First-principles data

Sc₂S₂Se (space group Immm, no. 71) | HSE06 | computed smallest direct gap: 2.576 eV
PdV₂BaO₈ (space group P3̄, no. 147), (112̄0)-plane biaxial strain: -2% | optB86b-vdW+U | computed smallest direct gap: 1.922 eV
B2NP (space group P-4m2), at 6 GPa | HSE06 | computed smallest direct gap: 1.384 eV
BiSBr (space group P2₁/m, no. 11), (100)-plane biaxial strain: -1.6% | DD-r2SCANH | computed smallest direct gap: 3.027 eV [measured: BiSBr (Pnma): smallest direct gap = 2.03 eV (film, photothermal deflection spectroscopy)]
Bi₄MgO₈ (space group P1̄, no. 2), (001)-plane biaxial strain: -2% | HSE06 | computed smallest direct gap: 2.198 eV | energy relative to the unstrained cell: 6.832 meV/atom | mean in-plane stress, positive in tension: -3.678 GPa
Si (space group P21/m), at 4 GPa | rSCAN | computed smallest direct gap: 0.349 eV [measured: Si (diamond, Fd-3m) at ambient pressure: smallest direct gap = 3.4 eV (approximate)]
ZnCd₅S₂Te₄ (space group P3m1, no. 156) | AM05 | computed smallest direct gap: 0.279 eV
ordered Sr₀.₇₅Ba₀.₂₅S (space group P4/mmm, no. 123) | TPSS | computed smallest direct gap: 2.446 eV
ordered ZnS₀.₅Se₀.₅ (space group P4̄m2, no. 115) | GW (G₀W₀@PBEsol) | computed smallest direct gap: 2.646 eV
RbNaSn2Cl6 (space group R3) | rSCAN | computed smallest direct gap: 3.594 eV
Zn₄MgSSe₄ (space group R3m, no. 160) | GAM | computed smallest direct gap: 1.432 eV
hexagonal GaN, (101̄0)-plane biaxial strain: -2% | HSE06 | computed smallest direct gap: 3.346 eV [measured: unstrained GaN (wurtzite, P63mc): band gap = 3.42 eV (300 K)]
RbLiZnS2 (space group C2/c), +3% biaxial strain in the (100) plane | OFR2 | computed smallest direct gap: 2.770 eV
Mg3N2 (space group R-3c) | optB88-vdW | computed smallest direct gap: 1.108 eV [measured: Mg3N2 (anti-bixbyite, Ia-3): band gap = 2.8 eV]
CsNbOBrCl3 (space group P1), on the lattice of CsVOBrCl3 | DD-r2SCANH | computed smallest direct gap: 4.756 eV
Sc2O2S (space group P-3m1), -1.5% uniaxial strain along [0001] | DSH | computed smallest direct gap: 4.422 eV
beta-GaS (space group P63/mmc), -0.75% uniaxial strain along [0001] | r2SCAN50 | computed smallest direct gap: 5.221 eV [measured: unstrained GaS (P63/mmc): smallest direct gap = 2.92 eV (modulated reflectance at room temperature)]
CaH₂ (space group Fm3̄m, no. 225) | SCAN+rVV10 | computed smallest direct gap: 3.446 eV
ZrKF₅ (space group Immm, no. 71), (001)-plane biaxial strain: -1% | DD-r2SCANH | computed smallest direct gap: 12.81 eV
SrBa₂S₃ (space group P3̄m1, no. 164) | WC | computed smallest direct gap: 2.325 eV
Cs2Al2P2S (space group C2/m), +2% biaxial strain in the (001) plane | HSE06 | computed smallest direct gap: 2.765 eV | energy relative to the unstrained cell: 5.381 meV/atom | mean in-plane stress, positive in tension: 1.482 GPa
AlGa₃P₃As (space group Amm2, no. 38) | TASK | computed smallest direct gap: 2.308 eV
Sr2AlGeP (space group P21/m) | r2SCAN0 | computed smallest direct gap: 1.158 eV
RbO2Cl (space group Cmcm), +5.4% shear strain between [001] and [100] | PBE0 | computed smallest direct gap: 5.530 eV
BaSb₂O₆ (space group P4/mmm, no. 123), (001)-plane biaxial strain: +1% | HSE06 (remark: doubtful) | computed smallest direct gap: 1.080 eV
MgCdZnO3 (space group P-3m1), -3% uniaxial strain along [0001], other dimensions held | HSEsol | computed smallest direct gap: 2.798 eV
Si3Ge2Sn (space group I-4m2), at 3 GPa | HSE06 | computed smallest direct gap: 0.740 eV
stannite ZnCu₂GeTe₄ | HSEsol | computed smallest direct gap: 0.580 eV
Sn3GeO8 (space group Pmmm) | evGW@r2SCAN | computed smallest direct gap: 3.406 eV
Ga₂Na₂O₂SSe (space group Pm, no. 6), (001)-plane biaxial strain: +2% | GW (G₀W₀@PBE) | computed smallest direct gap: 4.038 eV
TiTeSe₂S₂ (space group P1̄, no. 2), +3.6% (100) biaxial strain, out-of-plane dimension fixed | HSE06+D3(BJ) | computed smallest direct gap: 0.533 eV | energy relative to the unstrained cell: 18.46 meV/atom | mean in-plane stress, positive in tension: 3.371 GPa
AgSeO₃ (space group P2₁/m, no. 11), (001)-plane biaxial strain: +1.5% | LDA | computed smallest direct gap: 0.840 eV